Calculated properties

crystal, symmetry, case, theory, remark, result, experiment
Hf-Ti-Ir compound Hf2Ti3Ir, R-3m, -, LDA, -, density of states within about 0.2 eV of the Fermi level 1.270 states/eV per atom, -
zirconium niobium molybdenum nitride ZrNbMo2N4, Pmm2, -, PBEsol, without LO-TO splitting, top optical phonon 650 cm⁻¹, -
mercury arsenide HgAs2, Pna2_1, -, PET-OMat-S (machine-learned potential), -, bulk modulus 37 GPa, -
cesium gold fluoride CsAuF6, R-3, "(10-10) biaxial strain, ε_∥ = -3%, ε_⊥ = 0", PBEsol, -, static permittivity 5, -
lutetium copper oxide LuCuO2, P6_3/mmc, biaxially strained by -0.5% in the (10-10) plane, PBEsol, -, computed smallest direct gap 2.479 eV, -
Na, Im-3m, biaxially strained by -1.5% in the (111) plane, r²SCAN, -, resistivity from phonons at 300 K (in the basal plane) 2.909 μΩ cm; resistivity from phonons at 300 K (along c) 3.074 μΩ cm; electron-phonon coupling constant λ 0.170; electrons' mean free path at 300 K 47.78 nm, "unstrained Na (Im-3m): resistivity 4.69 μΩ cm (298 K), electron–phonon coupling constant 0.16 (empirical, from tunnelling, Tc and specific heat); unstrained Na (bcc, Im-3m): resistivity 4.77 μΩ cm (293 K)"
Cs4KCuO2S, P4/mmm, -, r²SCAN, -, density 3.834 g/cm³; mean distance to the nearest neighbour 2.609 Å; lattice constant a 5.894 Å; lattice constant c 8.705 Å; mean distance from the S site to its 12 nearest neighbours 3.841 Å, -
lanthanum zirconium bismuth oxide LaZrBiO6, P312, -, SevenNet-l3i5 (machine-learned potential), -, lowest optical phonon at the zone centre (negative if imaginary) 81.04 cm⁻¹, -
Hf2TiAlC4, Pmmm, -, SevenNet-l3i5 (machine-learned potential), -, energy of formation -0.5 eV per atom, -
1T-HfS2, P-3m1, -, MN12-SX, -, computed band gap 2.1 eV, "band gap 2.01 eV (CdI2-type layered hexagonal, single crystal, 300 K, optical absorption)"
gallium tin selenide GaSnSe3, P-31m, biaxially strained by +1.5% in the (0001) plane, r²SCAN+rVV10, -, volume 26 Å³ per atom, -
platinum zinc aluminum silicide Pt2Zn4AlSi, P-6m2, -, PBEsol, -, elastic constant C33 264.9 GPa; elastic constant C44 34.05 GPa; Poisson's ratio (Hill average) 0.334; longitudinal speed of sound in a polycrystal 4.703 km/s; transverse speed of sound in a polycrystal 2.348 km/s; elastic Debye temperature 317.6 K, -
Hf-Mo-In compound Hf2MoIn, P4/mmm, -, r²SCAN, without LO-TO splitting, top optical phonon 198 cm⁻¹, -
lead calcium sulfide PbCaS2, R-3m, -, PBEsol, -, mean electron mass 0.26 electron masses, -
Zn-Al-Ga compound Zn9Al2Ga, P-1, -, HSE06, -, energy of formation 0.0 eV per atom, -
Fe-Ni compound Fe7Ni, Im-3m, -, r²SCAN, -, lattice constant a 5.701 Å; density 8.059 g/cm³; mean distance to the nearest neighbour 2.469 Å, -
zirconium carbide Zr3C2, R-3m, keeping the Ta3C2 lattice, r²SCAN, -, resistivity at 300 K 18 μΩ cm, -
Rh2O3(II)-type In2O3, -, "(010) biaxial strain, ε_∥ = +3%, ε_⊥ = 0", PBE0-1/3, -, lowest optical phonon at the zone centre (negative if imaginary) 96.10 cm⁻¹, -
In2Al2P3As, R3m, -, PBEsol, -, volume 23 Å³ per atom, -
GePtO4, P2/m, -, MACE-MPA-0 (machine-learned potential), doubtful, bulk modulus 177 GPa, -
3R graphite (C), -, biaxially strained by -1.6% in the (0001) plane, rev-vdW-DF2, -, "energy relative to the unstrained cell 18.61 meV/atom; mean in-plane stress, positive in tension -21.55 GPa", -
SrCO3, Imm2, -, WC, -, energy of formation -2.3 eV per atom, SrCO3 (Pnma): formation enthalpy -290.9 kcal/mol (298 K)
potassium cobalt telluride KCoTe2, R3m, -, PET-OMat-S (machine-learned potential), -, bulk modulus 37 GPa, -
Cs3TaS2Se2, Fmm2, -1% biaxial strain in the (001) plane, HSE06, without LO-TO splitting, top optical phonon 437 cm⁻¹, -